At the RS-DDH level, NaCdI3 (space group R-3) (+2% biaxial strain in the (0001) plane, other dimensions held) shows a calculated bandgap of 3.7 eV.

At the WC level, silver indium selenide (space group R-3m, No. 166) shows a density of states within about 0.2 eV of the Fermi energy of 0.321 states/eV per atom and a mean carrier speed at the Fermi energy of 4.077 10⁵ m/s.

At the HSE level, the sodium aluminum fluoride Na2AlF5 (space group Immm, No. 71) (at the lattice parameters of Ag2AlF5) shows a calculated smallest direct gap of 8.701 eV.

According to r2SCAN+rVV10, trinickel tetrasulfide (space group R-3m, No. 166) has a D_calc of 4.824 g/cc, an average nearest-neighbor distance of 2.193 Å, an a-axis length of 3.353 Å, a c-axis length of 32.27 Å and a mean bond length between the S site and its 3 nearest neighbours of 2.200 Å. As measured, Ni3S4 (Fd-3m) has a density of 4.81 g/cm³.

According to PBEsol+DMFT, the manganese platinum oxide MnPtO3 (space group R-3, No. 148) has a highest long-lived on-site d-electron moment in the paramagnetic (PM) phase of 4.789 μ_B and a max. d-shell μ_inst of 4.811 μ_B.

At the GGA-PBEsol level, B2 Co9 Ge4 (space group I-42m, No. 121) ([001] axis strained uniaxially by +3%) shows a magnetization M of 0.3 Bohr magnetons per atom.

According to LDA (VWN), intermetallic LiTiPtGa (space group P4_2/mmc, No. 131) (remark: doubtful: it includes the strain energy of another functional's geometry) has a total energy with respect to the F-43m-ordered phase of 199.4 meV atom⁻¹.

According to HSE, N1 O2 Sr1 Ta1 (space group Pmc2_1, No. 26) ([010] axis strained uniaxially by -1%) has a calculated smallest direct gap of 2.299 eV, a median of the energy distribution of optical transitions of 8.096 eV, an E_strain of 1.107 meV atom⁻¹ and a uniaxial normal stress (compression negative) of -2.549 GPa. Experimentally, unstrained N1 O2 Sr1 Ta1 (perovskite, I4/mcm) has a band gap of 2.2 eV.

At the MACE-MPA-0 (machine-learned potential) level, TaLi5Zn4 (space group P4/mmm) shows a softest optical mode frequency at q = 0 (negative if unstable) of 33.41 1/cm.

At the GGA-PBEsol level, intermetallic Ni2RhAl3 (space group P3m1, No. 156) shows a softest optical mode frequency at q = 0 (negative if unstable) of 77.26 1/cm.

At the GGA-PBEsol level, Cd3 S2 Se4 Zn3 (space group Pm, No. 6) (-0.8% biaxial strain parallel to (001)) shows a harmonic average of the effective mass of holes over crystal directions of 0.255 m₀, an E_strain of 1.209 meV atom⁻¹ and a mean in-plane stress (negative in compression) of -0.858 GPa.

At the HSE06+D3 level, xenon (space group Fmmm, No. 69) shows a calculated bandgap of 7.3 eV. In the lab, Xe (Fm-3m) shows a band gap of 9.28 eV (experimental value quoted from Haensel et al.).

According to GFN1-xTB (tight binding), Pt3 S4 Se4 Sn1 (space group P3m1, No. 156) (remark: without LO-TO splitting) has a top zone-centre optical mode of 310 1/cm.

According to PET-OMat-S+D3(BJ) (machine-learned potential), C4H2N4S4 (space group C2/c, No. 15) (pressurized to 4.5 GPa) has an average volume per atom of 12 Å3/atom. Experiment gives C4H2N4S4 (C2/c) at ambient pressure a volume of 15.05 Å³/atom (291 K, diffraction).

According to BEEF-vdW, intermetallic Ni2Au3CuSn6 (space group P-31c, No. 163) (pressurized to 12 GPa) has a density of states within about 0.4 eV of the Fermi energy of 0.346 states/eV per atom.

At the HSE level, As1 P2 Sb1 Si2 Zn2 (space group P1, No. 1) (remark: doubtful: it includes the strain energy of another functional's geometry) shows an E_f of -0.2 eV/atom.

At the BLYP level, intermetallic Ti3Au (space group Pm-3m, No. 221) (at the lattice parameters of Ti3Cu) shows a calculated bandgap of 0.0 eV. In the lab, unstrained Ti3Au (A15, Pm-3n) shows a band gap of 0 eV (a metal, no gap).

At the vdW-DF level, In2 N1 P1 (space group P4/nmm, No. 129) (pressurized to 2 GPa) shows a density of states within about 0.2 eV of the Fermi energy of 0.334 states/eV per atom.

According to r²SCAN, BeAg2GeO4 (space group I-4) has a me* of 0.32 m₀.

According to GGA-PBEsol, D019 Co3Pt (all spins aligned parallel) has an a-axis length of 5.137 Å, a c-axis length of 4.081 Å, a D_calc of 13.24 g/cc and an average nearest-neighbor distance of 2.472 Å.

At the rev-vdW-DF2 level, Ge2 Se6 Te1 (space group P-31m, No. 162) (remark: without LO-TO splitting) shows a top zone-centre optical mode of 259 1/cm.

According to rVV10, C22H18O2 (space group P-1, No. 2) has an a-axis length of 8.080 Å, a b lattice parameter of 9.385 Å, a c-axis length of 10.54 Å, a D_calc of 1.381 g/cc, an average nearest-neighbor distance of 1.148 Å and a minimum distance from C to its nearest neighbors of 1.087 Å. Experimentally, C22H18O2 (P-1) has a = 8.128, b = 9.465, c = 10.758 Å (single crystal, 100 K, single-crystal X-ray diffraction, on the paper's own axes).

According to optB88-vdW, intermetallic SrMgPd4Sn2 (space group R-3m, No. 166) has a density of states within about 0.2 eV of the Fermi energy of 0.444 states/eV per atom.

At the r2SCAN+rVV10 level, C10 Hg1 Mn2 O10 (space group P-1, No. 2) (+3% biaxial strain parallel to (010)) (remark: without LO-TO splitting) shows a top zone-centre optical mode of 2129 1/cm.